Simulation summary

monoclinic K5H3F2 (010) surface [C2/m], 7.7 Å slab; r²SCAN; ionization energy 3.6 eV
Ruddlesden-Popper dibarium stannate (100) surface [I4/mmm], 10.4 Å slab; MS1; ionization energy 4.1 eV
CsAlH2 [Cmcm], (100) surface, 14.8 Å film; r²SCAN; ionization energy 2.2 eV
monoclinic Sb6S2Te7 (110) surface [C2/m], 8.2 Å slab; r²SCAN; ionization energy 5.1 eV
β-barium fluorozirconate (110) surface, 9.5 Å slab; HSE; ionization energy 9.9 eV
RbGaSbH [P3m1], (11-20) surface, 4.4 Å film; N12; ionization energy 3.5 eV
Ba2HoNbO6 [Fm-3m], (110) surface, 5.9 Å film; r²SCAN; ionization energy 5.1 eV
rhombohedral CdAlSbSe (11-20) surface [R3m], 15.2 Å slab; r2SCAN+D4; ionization energy 5.3 eV
tetragonal Cs2MgBr4 (100) surface [I4/mmm], 13.4 Å slab; r2SCAN+SOC; ionization energy 5.7 eV
trigonal In2Ga2PSb3 (11-20) surface [P3m1], 4.3 Å slab; GGA-PBEsol; ionization energy 5.2 eV
SrCu2SiS4 [I-42m], (100) surface, 9.2 Å film; GGA-PBEsol; ionization energy 4.9 eV
trigonal FeC6Sn2N6 [P-3], nanosheet, 2 monolayers; rVV10; ionization energy 5.1 eV
rhombohedral CuP2BiSe6 [R-3], nanosheet, number of layers: 1; HSEsol (remark: doubtful); ionization energy 6.4 eV
monoclinic dibarium silicate (010) surface [P21/m], 11.4 Å slab; r2SCAN+D4; ionization energy 5.4 eV
orthorhombic Rb2CoO3 (001) surface [Cmce], 13.0 Å slab; HSE (remark: not the ground state; doubtful: the cells may be in different spin or electronic states, so their differences needn't come from the stated change); ionization energy 4.4 eV
tetragonal CaMgBi (100) surface [I4/mmm], 4.5 Å slab; r2SCAN+SOC; ionization energy 3.4 eV
monoclinic strontium titanium oxide (010) surface [P21/m], 3.8 Å slab; TM; ionization energy 5.2 eV; vs experimental value: SrTiO3 (cubic perovskite, Pm-3m): ionisation energy 7.5 eV ((001) face, photoelectron spectroscopy)
trigonal CsRbZn2P2 (11-20) surface [P-3m1], 6.1 Å slab; HLE16; ionization energy 4.0 eV
SrAg2S2 [P-3m1], (0001) surface, 20.7 Å film; r²SCAN; ionization energy 4.7 eV
tetragonal CrBO4 (100) surface [I-4], 4.6 Å slab; r2SCAN+rVV10; ionization energy 7.2 eV
tetragonal Cu2CdSiS4 (100) surface [I-42m], 13.5 Å slab; r2SCAN+SOC; ionization energy 5.9 eV
tetragonal BaMgBiF (100) surface [P4/nmm], 11.6 Å slab; HSE; ionization energy 3.5 eV
orthorhombic Ag2TlAsS4 (001) surface [I222], 12.1 Å slab; WC; ionization energy 5.3 eV
rhombohedral FrKCl2 (11-20) surface [R-3m], 4.7 Å slab; GGA-PBEsol; ionization energy 5.9 eV
MnHgTe2 [R-3m], (11-20) surface, 3.8 Å film; r²SCAN; ionization energy 5.2 eV
orthorhombic Mg2SSe (100) surface [Pmmn], 3.8 Å slab; r²SCAN; ionization energy 5.6 eV
W3Mo2S10, neutral W-on-Mo antisite (site 1 of 2) in a sheet, 30-atom cell; r2SCAN+rVV10; ionization energy 6.0 eV
hexagonal lanthanum fluoride sulfide (11-20) surface [P-6m2], 12.3 Å slab; HSE; ionization energy 5.7 eV
SrYAuSe3, slab model of the (010) surface, ≈8-Å-thick layer with the outermost Se substituted by Te, indices in the ordered crystal's lattice basis; LDA; ionization energy 5.3 eV
rhombohedral TiSnPtS6 [R3], nanosheet, 4 monolayers; LDA (remark: doubtful: the cells may differ in a second way, such as a distortion that only some of them made, so their differences needn't come from the stated change); ionization energy 6.5 eV
orthorhombic indium sulphide (100) surface [Imm2], 11.8 Å slab; PBEsol+D3(BJ); ionization energy 6.4 eV
tetragonal KLiS (100) surface [P4/nmm], 12.8 Å slab; TM; ionization energy 4.1 eV